Simulation summary

SiCl4 [I-43m] by HSE06+D3 -> average volume per atom 36.7 Å³ per atom
LiSmAg$_{2}$P$_{2}$ [P$\bar{3}$m1] by DFT-PBEsol -> average volume per atom 17.4 Å³ per atom
Pd$_{2}$Si$_{5}$GeP$_{4}$ [P1], uniaxially strained by -4.5% along [010] by DFT-HSE06 -> average volume per atom 16.9 Å³ per atom
1T-NbSe2 [P-3m1] by rVV10 -> average volume per atom 22.6 Å³ per atom [measured: NbSe2 (P-6m2): volume = 21.56 Å³/atom (diffraction)]
Rb$_{3}$SbF$_{6}$ [R3] by DFT-PBEsol -> average volume per atom 20.7 Å³ per atom
Ga$_{3}$B$_{2}$SbN$_{3}$As$_{3}$ [P31m] by DFT-PBEsol -> average volume per atom 14.7 Å³ per atom
MgZn$_{3}$S$_{3}$Se [Cm] by DFT-r2SCAN -> average volume per atom 21.0 Å³ per atom
Fe$_{4}$Ni$_{3}$ [I4/mmm], uniaxially strained by -1.2% along [001] by DFT-r2SCAN -> average volume per atom 11.3 Å³ per atom
LaAuPb [P6$_{3}$mc] by DFT-r2SCAN -> average volume per atom 27.4 Å³ per atom
tetrapalladium sulfide [P$\bar{4}$2$_{1}$c] by DFT-PBEsol -> average volume per atom 14.4 Å³ per atom
PtMn [P4/mmm], +1% biaxial strain in the (100) plane by DFT-PBEsol -> average volume per atom 14.1 Å³ per atom [measured: unstrained PtMn (P4/mmm): volume = 14.66 Å³/atom (diffraction)]
Ag$_{2}$Te$_{3}$ [Fdd2] by MACE-MPA-0 (machine-learned potential) -> average volume per atom 32.0 Å³ per atom
tungsten digermanide [P6$_{2}$22] by MS-PBEl -> average volume per atom 15.0 Å³ per atom
Mg$_{5}$PdIn$_{2}$ [I4/mmm] by CHGNet 0.3.0 (machine-learned potential) -> average volume per atom 20.5 Å³ per atom
ilmenite-type magnesium metagermanate [R$\bar{3}$], uniaxially strained by -1.5% along [1$\bar{1}$00] by DFT-r2SCAN -> average volume per atom 9.6 Å³ per atom [measured: unstrained MgGeO3 (R-3): volume = 9.67 Å³/atom (diffraction)]
W$_{3}$NbSe$_{8}$ [P$\bar{6}$m2] by r²SCAN+D3(BJ) -> average volume per atom 20.9 Å³ per atom
Ti$_{3}$Pd$_{4}$Si$_{4}$ [Immm] by DFT-r2SCAN -> average volume per atom 15.0 Å³ per atom
Zn$_{2}$STe [I$\bar{4}$2d] by Stillinger-Weber (force field) -> average volume per atom 24.2 Å³ per atom
Co$_{5}$Ir$_{2}$ [C2/m] by DFT-PBEsol -> average volume per atom 11.3 Å³ per atom
CdAl$_{4}$SbAs$_{3}$Se [Pm], +1.5% equibiaxial strain in (100) by PET-OMat-S (machine-learned potential) -> average volume per atom 26.4 Å³ per atom
MgIrRhAl [F$\bar{4}$3m] by SOGGA -> average volume per atom 13.7 Å³ per atom
ZnTl$_{3}$AsSe$_{4}$ [P1], +0.5% equibiaxial strain in (001) by CHGNet 0.3.0 (machine-learned potential) (remark: doubtful: it relaxed to a cell whose proportions differ from the given one's by over 8%) -> average volume per atom 30.1 Å³ per atom
CaAu$_{2}$Sn$_{7}$ [I4/mmm], uniaxially strained by +0.75% along [001] by DFT-r2SCAN -> average volume per atom 26.3 Å³ per atom
GeBi$_{2}$S$_{2}$Te$_{2}$ [Pmm2] by PET-OMat-S (machine-learned potential) -> average volume per atom 32.3 Å³ per atom